Computed values

## Ti₃NbAl₂C₂ in P3m1, trigonal
DFT (PBE) results
length of lattice vector a: 3.070 angstrom
c-axis lattice parameter: 13.85 angstrom
crystal density: 4.619 g/cm^3
mean NN distance: 2.313 angstrom
shortest interatomic distance: 2.102 angstrom

## GaBP₂ in P-4m2, tetragonal, Si dopant on a Ga site, 25% Si
DFT (r2SCAN) results
length of lattice vector a: 3.468 angstrom
c-axis lattice parameter: 5.114 angstrom
average distance from the impurity site to the 4 nearest atoms: 2.260 angstrom
relative change in volume per atom: -1.692 %

## beta-Ga₂O₃
DFT (PBE) results
length of lattice vector a: 12.47 angstrom
b lattice parameter: 3.088 angstrom
c-axis lattice parameter: 5.883 angstrom
lattice angle β of the conventional cell: 103.7 deg
lab value: a = 4.982, c = 13.433 Å (298 K, on the paper's own axes)

## BeLa₃PS₄ in P-43m, cubic
DFT (PBEsol) results
length of lattice vector a: 6.074 angstrom

## PbZnS₂ in R-3m, rhombohedral, In dopant on a Pb site, under -4.5% of biaxial strain in the (0001) plane (on the ordered crystal's own axes), 1 in 8
rev-vdW-DF2 results
length of lattice vector a: 3.749 angstrom
c-axis lattice parameter: 48.26 angstrom
average distance from the impurity site to the 3 nearest atoms: 2.444 angstrom
relative change in volume per atom: 0.651 %

## ZrO₂ in P4₂/nmc, tetragonal, Sb dopant on a Zr site, 1 in 8
DFT (PBE) results
length of lattice vector a: 3.635 angstrom
c-axis lattice parameter: 5.316 angstrom
average distance from the impurity site to the 4 nearest atoms: 2.111 angstrom
relative change in volume per atom: 1.480 %

## Si₂CGe in R3m, rhombohedral, B dopant on a C site (site 2 of 2), 1 in 8
DFT (PBEsol) results
length of lattice vector a: 3.407 angstrom
c-axis lattice parameter: 36.07 angstrom
average distance from the impurity site to the 4 nearest atoms: 2.026 angstrom
relative change in volume per atom: 0.913 %

## HfZrAuGa₃ in R3m, rhombohedral, Zn dopant on a Ga site, 1 in 12
DFT (PBE) results
length of lattice vector a: 5.321 angstrom
c-axis lattice parameter: 13.02 angstrom
average distance from the impurity site to the 6 nearest atoms: 2.618 angstrom
relative change in volume per atom: -0.279 %

## hexagonal LaCl₃ in P6₃/m, hexagonal
DFT (PBE) results
length of lattice vector a: 7.599 angstrom
c-axis lattice parameter: 4.376 angstrom
crystal density: 3.722 g/cm^3
mean NN distance: 2.958 angstrom
average distance between La and its 9 nearest neighbours: 2.970 angstrom
lab value: a = 7.483, c = 4.375 Å, density = 3.84 g/cm³ (given as specific gravity)

## PbSn₄Te₅ in I4/mmm, tetragonal
DFT (r2SCAN) results
length of lattice vector a: 4.533 angstrom
c-axis lattice parameter: 32.02 angstrom

## NbCoSn in I-4m2, tetragonal, under -1.5% of biaxial strain in the (001) plane
DFT (PBEsol) results
length of lattice vector a: 4.103 angstrom
c-axis lattice parameter: 5.950 angstrom

## PdPtSn₈ in C222, orthorhombic
DFT (PBEsol) results
length of lattice vector a: 6.429 angstrom
b lattice parameter: 11.42 angstrom
c-axis lattice parameter: 6.408 angstrom
crystal density: 8.836 g/cm^3
mean NN distance: 2.783 angstrom
shortest interatomic distance: 2.781 angstrom

## MnTiO₃-II
DFT (PBEsol) results
length of lattice vector a: 5.101 angstrom
c-axis lattice parameter: 13.81 angstrom
lab value: a = 5.205, c = 13.7 Å

## InLiO in P4/mmm, Pb substituting for In, 1 in 8
DFT (PBEsol) results
length of lattice vector a: 2.995 angstrom
c-axis lattice parameter: 4.497 angstrom
average distance from the impurity site to the 2 nearest atoms: 2.357 angstrom
relative change in volume per atom: 1.645 %

## MgCdSTe in P3m1, Li substituting for Mg, under +1% of biaxial strain in the (0001) plane (on the ordered crystal's own axes), 1 in 9
DFT (PBE) results
length of lattice vector a: 4.427 angstrom
c-axis lattice parameter: 7.114 angstrom
average distance from the impurity site to the 4 nearest atoms: 2.647 angstrom
relative change in volume per atom: 0.264 %

## ordered Hf₀.₇₅Zr₀.₂₅O₂ in Pmm2, orthorhombic, Nb dopant on a Hf site (site 2 of 2), 1 in 6
DFT (PBEsol) results
length of lattice vector a: 3.557 angstrom
b lattice parameter: 7.122 angstrom
c-axis lattice parameter: 5.129 angstrom
average distance from the impurity site to the 4 nearest atoms: 2.011 angstrom
relative change in volume per atom: -0.343 %

## Ga₇P₄Sb₃ in P1, triclinic
DFT (PBE) results
length of lattice vector a: 4.108 angstrom
b lattice parameter: 7.113 angstrom
c-axis lattice parameter: 12.26 angstrom

## ZnSe2O5 in Pbcn, N substituting for O (site 1 of 3), 1 in 20
DFT (PBEsol) results
length of lattice vector a: 6.832 angstrom
b lattice parameter: 10.46 angstrom
c-axis lattice parameter: 5.986 angstrom
average distance from the impurity site to the 2 nearest atoms: 1.824 angstrom
relative change in volume per atom: 0.157 %

## In6Ga6TeS2Se9 in P31m, Bi substituting for Se (site 1 of 4), 1 in 9
PBE+D3(BJ) results
length of lattice vector a: 6.708 angstrom
c-axis lattice parameter: 17.04 angstrom
average distance from the impurity site to the 3 nearest atoms: 2.911 angstrom
relative change in volume per atom: 1.987 %

## ordered TaWSe₃.₅Te₀.₅ in P1, triclinic, I dopant on a Se site (site 6 of 7), 1 in 14
r2SCAN+D3(BJ) results
length of lattice vector a: 3.412 angstrom
b lattice parameter: 5.903 angstrom
average distance from the impurity site to the 3 nearest atoms: 2.785 angstrom
relative change in volume per atom: 1.460 %

## AuAg₉In₂ in P4/mmm, tetragonal, Pb dopant on an In site, 1 in 4
DFT (r2SCAN) results
length of lattice vector a: 4.216 angstrom
c-axis lattice parameter: 12.37 angstrom
average distance from the impurity site to the 12 nearest atoms: 3.014 angstrom
relative change in volume per atom: 1.558 %

## La₂FeCoSi₂ in P-4m2, tetragonal
DFT (PBEsol) results
length of lattice vector a: 3.989 angstrom
c-axis lattice parameter: 7.188 angstrom
crystal density: 6.515 g/cm^3
mean NN distance: 2.538 angstrom
average distance between Fe and its 4 nearest neighbours: 2.301 angstrom

## Sc2GaN3 in P-1
DFT (PBE) results
length of lattice vector a: 3.142 angstrom
b lattice parameter: 5.457 angstrom
c-axis lattice parameter: 8.241 angstrom

## TiNbCN in R3m
DFT (PBE) results
length of lattice vector a: 3.086 angstrom
c-axis lattice parameter: 15.26 angstrom